DFT results

According to GGA-PBEsol, AlNi2Nb [P4/mmm] (on the lattice of NbPd2Al) has an intrinsic resistivity at 300 K of 24.9 μΩ·cm.

At the GGA-PBEsol level, TiGe [Cmcm] shows an intrinsic resistivity at 300 K of 30.8 μΩ·cm. Experimentally, TiGe (Pnma) has a resistivity of 152.2 μΩ cm (298 K).

At the r²SCAN level, AlSc3O [Cmmm] shows an intrinsic resistivity at 300 K of 42.3 μΩ·cm.

At the r²SCAN level, SrPt2GeAl [I-4m2] shows an intrinsic resistivity at 300 K of 18.3 μΩ·cm.

According to r²SCAN, MAX-phase AlTi2N has an intrinsic resistivity at 300 K of 18.2 μΩ·cm. In experiments on it, the resistivity is 25 μΩ cm (ceramic).

At the GGA-PBEsol level, Co2AgTa [P4/mmm] shows an intrinsic resistivity at 300 K of 19.5 μΩ·cm.

At the r²SCAN level, ordered Hf0.5Zr0.5N [P63/mmc] (remark: doubtful) shows an intrinsic resistivity at 300 K of 38.5 μΩ·cm.

According to GGA-PBEsol, rock-salt ZrN (+3% biaxial strain in the (111) plane, other dimensions held) has an intrinsic resistivity at 300 K of 15.1 μΩ·cm. In the lab, unstrained ZrN (Fm-3m) shows a resistivity of 14 μΩ cm (298 K).

According to r²SCAN, ZnNiIrBa [R3m] has an intrinsic resistivity at 300 K of 32.6 μΩ·cm.

According to GGA-PBEsol, Mg2TiGa [P4/mmm] has an intrinsic resistivity at 300 K of 18.2 μΩ·cm.

At the r²SCAN level, InSc2CuN [P4/mmm] shows an intrinsic resistivity at 300 K of 20.3 μΩ·cm.

At the GGA-PBEsol level, NiPdSi2 [Pmm2] shows an intrinsic resistivity at 300 K of 13.1 μΩ·cm.

At the GGA-PBEsol level, SnInCu [R-3m] shows an intrinsic resistivity at 300 K of 8.1 μΩ·cm.

According to GGA-PBEsol, TaB3 [C2/m] (on the lattice of VB3) has an intrinsic resistivity at 300 K of 6.5 μΩ·cm.

At the GGA-PBEsol level, W3Ta2C5 [Amm2] shows an intrinsic resistivity at 300 K of 27.3 μΩ·cm.

According to r²SCAN, AlRuTi4N2 [P-6m2] (remark: doubtful) has an intrinsic resistivity at 300 K of 68.0 μΩ·cm.

At the r²SCAN level, ordered Cd2PdGa0.5Al0.5 [P-6m2] shows an intrinsic resistivity at 300 K of 8.7 μΩ·cm.

According to GGA-PBEsol, bcc Ta has an intrinsic resistivity at 300 K of 12.6 μΩ·cm. As measured, it has a resistivity of 12.45 μΩ cm (bcc, 298 K).

At the GGA-PBEsol level, Cu4RhCa [F-43m] (on the lattice of CaAgCu4) shows an intrinsic resistivity at 300 K of 31.5 μΩ·cm.

At the GGA-PBEsol level, TaTiSi2 [Pmc21] shows an intrinsic resistivity at 300 K of 32.4 μΩ·cm.

At the GGA-PBEsol level, PtAl5 [I4/mcm] shows an intrinsic resistivity at 300 K of 15.6 μΩ·cm.

At the GGA-PBEsol level, Sn3CoY2 [Cm] shows an intrinsic resistivity at 300 K of 75.5 μΩ·cm.

At the r²SCAN level, Al3AgPtRu [Amm2] shows an intrinsic resistivity at 300 K of 39.5 μΩ·cm.

According to GGA-PBEsol, Au2MgSrSi2 [P-3m1] has an intrinsic resistivity at 300 K of 30.7 μΩ·cm.

According to GGA-PBEsol, Heusler SnPd2Y (at 7.5 GPa) has an intrinsic resistivity at 300 K of 67.8 μΩ·cm. Experiment gives SnPd2Y (Fm-3m) at ambient pressure a resistivity of 70.45 μΩ cm (polycrystal, 300 K, ac van der Pauw four-probe).

At the GGA-PBEsol level, Zr3MoIn2C2 [P3m1] shows an intrinsic resistivity at 300 K of 30.5 μΩ·cm.

According to GGA-PBEsol, Ni2BaSi [Pmmn] has an intrinsic resistivity at 300 K of 20.8 μΩ·cm.

At the r²SCAN level, GaCu2LaGe [I4mm] shows an intrinsic resistivity at 300 K of 14.4 μΩ·cm.

According to GGA-PBEsol, AgPdMg4 [P4/mmm] has an intrinsic resistivity at 300 K of 5.2 μΩ·cm.

At the r²SCAN level, Zr4CN2 [I-4m2] shows an intrinsic resistivity at 300 K of 52.4 μΩ·cm.

At the GGA-PBEsol level, VMoN [P3m1] (on the lattice of TiVN) shows an intrinsic resistivity at 300 K of 21.1 μΩ·cm.

According to r²SCAN, GaAuCaSr [R3m] has an intrinsic resistivity at 300 K of 30.8 μΩ·cm.